r²SCAN gives ZrPdPtSiGe [#21] (2/2 superlattice) an enthalpy of formation of -0.73 eV atom⁻¹.
RPA@r2SCAN predicts that TaNbGa [I4mm] has an enthalpy of formation of -0.21 eV atom⁻¹.
HSE predicts that Li<sub>4</sub>SiGeTe<sub>6</sub> [#25] (2/2 superlattice) has an enthalpy of formation of -0.61 eV atom⁻¹.
Experiment gives VB (Cmcm) a formation enthalpy of -138.49 kJ/mol (298 K). SCAN+rVV10 gives VB [#62] (remark: doubtful: it includes the strain energy of another functional's geometry) an enthalpy of formation of -0.88 eV atom⁻¹.
In experiments on WO3 (P21/c), the formation enthalpy is -842.9 kJ/mol. DFT-LDA predicts that WO<sub>3</sub> [#173] (remark: doubtful: it includes the strain energy of another functional's geometry) has an enthalpy of formation of -2.47 eV atom⁻¹.
r²SCAN gives TaNbZn<sub>4</sub>Tl<sub>2</sub> [#123] (2/2 superlattice) an enthalpy of formation of 0.15 eV atom⁻¹.
GGA-PBEsol predicts that NbTiMoCo [#99] has an enthalpy of formation of -0.18 eV atom⁻¹.
PET-OMat-S (machine-learned potential) gives Zr6SnPb [P-6m2] (1 + 1 superlattice) an enthalpy of formation of -0.26 eV atom⁻¹.
r²SCAN predicts that HfTiPd<sub>2</sub>Ni<sub>2</sub>Al<sub>2</sub> [#115] (1/1 superlattice) has an enthalpy of formation of -0.70 eV atom⁻¹.
WC predicts that LaAgCdP<sub>2</sub> [#156] (remark: doubtful: it includes the strain energy of another functional's geometry) has an enthalpy of formation of -0.70 eV atom⁻¹.
r²SCAN predicts that WMoRuRh [#123] (2/2 superlattice) has an enthalpy of formation of -0.04 eV atom⁻¹.
r²SCAN gives Cr<sub>2</sub>Ir<sub>2</sub>CoNi [#2] (2/2 superlattice) an enthalpy of formation of 0.02 eV atom⁻¹.
PET-MAD-S 1.6 (machine-learned potential) gives Sc<sub>3</sub>CuPt [#13] (2/2 superlattice) an enthalpy of formation of -0.64 eV atom⁻¹.
GGA-PBEsol predicts that IrCd<sub>2</sub>Sn<sub>2</sub> [#41] (1/1 superlattice) has an enthalpy of formation of 0.00 eV atom⁻¹.
DFT-LDA predicts that RhPb<sub>2</sub> [#64] (remark: doubtful: it includes the strain energy of another functional's geometry) has an enthalpy of formation of -0.08 eV atom⁻¹.
SevenNet-l3i5 (machine-learned potential) predicts that Zr<sub>4</sub>MnFeZn<sub>2</sub> [#51] (2/2 superlattice) has an enthalpy of formation of -0.27 eV atom⁻¹.
r²SCAN gives Sr<sub>2</sub>La<sub>2</sub>LiCuS<sub>2</sub>Te<sub>4</sub> [#12] (2/2 superlattice) an enthalpy of formation of -1.75 eV atom⁻¹.
GGA-PBEsol gives FeNi<sub>4</sub> [#87] an enthalpy of formation of -0.04 eV atom⁻¹.
Experimentally, GeP (C2/m) has a formation enthalpy of -0.126 eV per atom (give or take 0.016, relative to white phosphorus, at 298 K, from the dissociation pressure). SOGGA predicts that tetragonal GeP [#107] has an enthalpy of formation of -0.04 eV atom⁻¹.
PET-OMat-S (machine-learned potential) predicts that HfZrZnN [#38] (1/1 superlattice) has an enthalpy of formation of -1.08 eV atom⁻¹.
GGA-PBEsol gives Co<sub>3</sub>Pt [#59] an enthalpy of formation of -0.07 eV atom⁻¹.
vdW-DF-C09 gives YSn [#63] (remark: doubtful: it includes the strain energy of another functional's geometry) an enthalpy of formation of -0.85 eV atom⁻¹.
rev-vdW-DF2 gives NbVSe<sub>4</sub> [#160] (2/2 superlattice) an enthalpy of formation of -0.79 eV atom⁻¹.
HSE gives SrAlBi<sub>2</sub> [#123] an enthalpy of formation of -0.30 eV atom⁻¹.